Calculated properties

Task: estimate the MACE-MPA-0 (machine-learned potential) result for rhombohedral Co3Pt3Fe2 intermetallic (R3m, No. 160).
Answer: elastic constant C44 47.18 GPa

Task: estimate the PBE+D3(BJ) result for beta-PbLi (Pm-3m, No. 221).
Answer: elastic constant C44 17.62 GPa, Poisson's ratio (Hill average) 0.334, longitudinal speed of sound in a polycrystal 2.627 km/s, transverse speed of sound in a polycrystal 1.313 km/s and elastic Debye temperature 158.5 K

Q: What does optB88-vdW give for cubic Li (Fm-3m, No. 225)?
A: The elastic constant C44 is 13.42 GPa and the Poisson's ratio (Hill average) is 0.324.
Experiment gives Li (phase not stated) a Poisson's ratio of 0.359 (83 K).

Q: What does RPBE give for 2H-GaSb (remark: doubtful)?
A: The elastic constant C44 is 22.38 GPa, the Poisson's ratio (Hill average) is 0.230, the Vickers hardness (empirical estimate) is 3.991 GPa, the longitudinal speed of sound in a polycrystal is 3.836 km/s, the transverse speed of sound in a polycrystal is 2.271 km/s and the elastic Debye temperature is 238.3 K.
When GaSb (F-43m) is measured, the Knoop hardness is 450 kgf/mm² (300 K), the longitudinal speed of sound is 4.3 km/s, the transverse speed of sound is 2.52 km/s and the Debye temperature is 265 K. When GaSb (sphalerite, F-43m) is measured, the Poisson's ratio is 0.3.

Task: estimate the MACE-MPA-0 (machine-learned potential) result for Sc2O2Se (I4/mmm).
Answer: elastic constant C44 4.16 GPa

Task: estimate the PET-OMAD-S (machine-learned potential) result for trigonal indium aluminum gallium arsenide In3AlGa2As6 (P31m, No. 157).
Answer: elastic constant C44 25.45 GPa, Poisson's ratio (Hill average) 0.287, Vickers hardness (empirical estimate) 4.431 GPa, longitudinal speed of sound in a polycrystal 4.344 km/s, transverse speed of sound in a polycrystal 2.372 km/s and elastic Debye temperature 267.7 K

Q: What does PET-OMAD-S+D3(BJ) (machine-learned potential) give for tetragonal Al5P2As2Sb (I-4m2, No. 119)?
A: The elastic constant C44 is 47.42 GPa, the Poisson's ratio (Hill average) is 0.295, the Vickers hardness (empirical estimate) is 5.294 GPa, the longitudinal speed of sound in a polycrystal is 5.889 km/s, the transverse speed of sound in a polycrystal is 3.173 km/s and the elastic Debye temperature is 374.4 K.

Task: estimate the PET-OMAD-S (machine-learned potential) result for Cd4Rh2HgSi (R3m).
Answer: elastic constant C44 12.69 GPa

Task: estimate the PET-OMat-S (machine-learned potential) result for hexagonal AuCuSn2 intermetallic (P-6m2, No. 187).
Answer: elastic constant C44 28.36 GPa

Task: estimate the MACE-MPA-0 (machine-learned potential) result for tetragonal manganese cobalt copper antimonide Mn2CoCuSb2 (P-4m2, No. 115).
Answer: elastic constant C44 47.29 GPa

Q: What does PET-OMat-S (machine-learned potential) give for ScGaY2N4 (P-42m)?
A: The elastic constant C44 is 48.26 GPa, the Poisson's ratio (Hill average) is 0.343, the longitudinal speed of sound in a polycrystal is 6.226 km/s, the transverse speed of sound in a polycrystal is 3.043 km/s and the elastic Debye temperature is 406.7 K.

Task: estimate the PBEsol result for Ba2RuPbO6 (P4/mmm).
Answer: elastic constant C44 56.30 GPa

Q: What does PBE give for Ag?
A: The elastic constant C44 is 46.67 GPa, the Poisson's ratio (Hill average) is 0.364, the longitudinal speed of sound in a polycrystal is 3.525 km/s, the transverse speed of sound in a polycrystal is 1.628 km/s and the elastic Debye temperature is 208.3 K.
As measured, it has a C44 of 46 GPa (fcc, single crystal), a Poisson's ratio of 0.37 (fcc), a longitudinal speed of sound of 3.65 km/s (polycrystal, 295 K), a transverse speed of sound of 1.6 km/s (isotropic) and a Debye temperature of 215 K (representative value).

Task: estimate the PET-OMat-S (machine-learned potential) result for Mo3N2 (R3m).
Answer: elastic constant C44 45.80 GPa, Poisson's ratio (Hill average) 0.395, longitudinal speed of sound in a polycrystal 6.451 km/s, transverse speed of sound in a polycrystal 2.693 km/s and elastic Debye temperature 404.2 K

Task: estimate the MACE-MPA-0+D3(BJ) (machine-learned potential) result for the aluminum nitride AlN.
Answer: elastic constant C44 105.8 GPa, Poisson's ratio (Hill average) 0.248, Vickers hardness (empirical estimate) 16.30 GPa, longitudinal speed of sound in a polycrystal 9.932 km/s, transverse speed of sound in a polycrystal 5.749 km/s and elastic Debye temperature 869.8 K
When AlN (P63mc) is measured, the C44 is 125 GPa (wurtzite, 298 K), the Poisson's ratio is 0.24 (ceramic, substrate material), the Knoop hardness is 11.8 GPa (ceramic), the longitudinal speed of sound is 10.4 km/s, the transverse speed of sound is 6280 m/s (ceramic) and the Debye temperature is 967 K (from elastic constants, from the measured elastic constants of Gerlich).

Task: estimate the PET-OMat-S (machine-learned potential) result for tetragonal PbSi2C3 (I-4m2, No. 119).
Answer: elastic constant C44 112.3 GPa

Q: What does PET-OMat-S+D3(BJ) (machine-learned potential) give for rhombohedral Al2NP (R3m, No. 160)?
A: The elastic constant C44 is 52.09 GPa.

Q: What does AM05 give for MgZr2N3Cl (P4/mmm)?
A: The elastic constant C44 is 24.78 GPa and the Poisson's ratio (Hill average) is 0.306.

Q: What does SevenNet-0 (machine-learned potential) give for the zinc oxide ZnO?
A: The elastic constant C44 is 34.86 GPa, the Poisson's ratio (Hill average) is 0.369, the longitudinal speed of sound in a polycrystal is 5.832 km/s, the transverse speed of sound in a polycrystal is 2.655 km/s and the elastic Debye temperature is 384.9 K.
Experimentally, it has a C44 of 44.1 GPa (zincite, single crystal, 298 K), a Poisson's ratio of 0.358 (single crystal), a longitudinal speed of sound of 6.33 km/s, a transverse speed of sound of 2.95 km/s (zincite) and a Debye temperature of 400 K (wurtzite, 300 K).

Task: estimate the PBEsol result for L12 Pt3In (Pm-3m).
Answer: elastic constant C44 97.28 GPa, Poisson's ratio (Hill average) 0.350, longitudinal speed of sound in a polycrystal 4.255 km/s, transverse speed of sound in a polycrystal 2.045 km/s and elastic Debye temperature 272.1 K
In the lab, it shows a Debye temperature of 272 K (Cu3Au type, calorimetric, extrapolated to 0 K).

Q: What does SevenNet-0+D3(BJ) (machine-learned potential) give for trigonal Hf3S4Se2 (P-3m1, No. 164)?
A: The elastic constant C44 is 13.87 GPa.

Q: What does MEAM (force field) give for rhombohedral NiAl intermetallic (R-3m, No. 166) (started as C2/m)?
A: The elastic constant C44 is 119.3 GPa, the energy relative to the CuPt type structure is 0.000 meV/atom, the Poisson's ratio (Hill average) is 0.303, the longitudinal speed of sound in a polycrystal is 6.302 km/s, the transverse speed of sound in a polycrystal is 3.352 km/s and the elastic Debye temperature is 476.1 K.
Measurements on NiAl (Pm-3m) find a Poisson's ratio of 0.31 (single crystal, aggregate average of measured single-crystal constants).

Q: What does PET-OMat-S (machine-learned potential) give for rhombohedral indium scandium aluminum nitride In2ScAl2N5 (R3m, No. 160)?
A: The elastic constant C44 is 48.45 GPa.

Task: estimate the PBE result for bcc Cs.
Answer: elastic constant C44 1.42 GPa and Poisson's ratio (Hill average) 0.357
In the lab, it shows a C44 of 1.5 GPa (bcc, 298 K) and a Poisson's ratio of 0.295 (bcc, 298 K).

Task: estimate the PBE result for SnSi3 (R3m) (on the lattice of GeSi3).
Answer: elastic constant C44 39.84 GPa

Task: estimate the GFN1-xTB (tight binding) result for trigonal indium gallium aluminum phosphide InGaAlP3 (P3m1, No. 156).
Answer: elastic constant C44 28.83 GPa

Task: estimate the rVV10 result for Al (Fm-3m).
Answer: elastic constant C44 39.09 GPa, Poisson's ratio (Hill average) 0.313, longitudinal speed of sound in a polycrystal 6.734 km/s, transverse speed of sound in a polycrystal 3.515 km/s and elastic Debye temperature 461.2 K
When it is measured, the C44 is 28.5 GPa (cubic, single crystal, 298 K), the Poisson's ratio is 0.345 (293 K, isotropic aggregate), the longitudinal speed of sound is 6420 m/s (298 K, rolled), the transverse speed of sound is 3100 m/s (fcc, 293 K) and the Debye temperature is 390 K (fcc, 298 K).

Q: What does MACE-MPA-0+D3(BJ) (machine-learned potential) give for rhombohedral yttrium aluminum oxide YAlO3 (R32, No. 155)?
A: The elastic constant C44 is 73.96 GPa, the Poisson's ratio (Hill average) is 0.311, the longitudinal speed of sound in a polycrystal is 7.773 km/s, the transverse speed of sound in a polycrystal is 4.074 km/s and the elastic Debye temperature is 600.9 K.
Measurements on YAlO3 (Pnma) find a longitudinal speed of sound of 8.13 km/s (at room temperature, from the elastic moduli and density). Measurements on YAlO3 (perovskite structure, Pnma) find a transverse speed of sound of 4.57 km/s (polycrystal).

Task: estimate the PET-MAD-S 1.6+D3(BJ) (machine-learned potential) result for epsilon-InSe (P-6m2).
Answer: elastic constant C44 9.45 GPa

Task: estimate the SevenNet-l3i5 (machine-learned potential) result for hexagonal LaRu3Pb2 intermetallic (P6/mmm, No. 191).
Answer: elastic constant C44 34.49 GPa

Q: What does MACE-MPA-0 (machine-learned potential) give for tetragonal zirconium sulfide ZrS2 (I-42d, No. 122)?
A: The elastic constant C44 is 8.67 GPa, the Poisson's ratio (Hill average) is 0.251, the longitudinal speed of sound in a polycrystal is 2.929 km/s, the transverse speed of sound in a polycrystal is 1.690 km/s and the elastic Debye temperature is 178.3 K.

Task: estimate the SevenNet-0 (machine-learned potential) result for tetragonal Co2RuPtCu4 intermetallic (P4mm, No. 99).
Answer: elastic constant C44 46.65 GPa, Poisson's ratio (Hill average) 0.391, longitudinal speed of sound in a polycrystal 4.443 km/s, transverse speed of sound in a polycrystal 1.880 km/s and elastic Debye temperature 273.5 K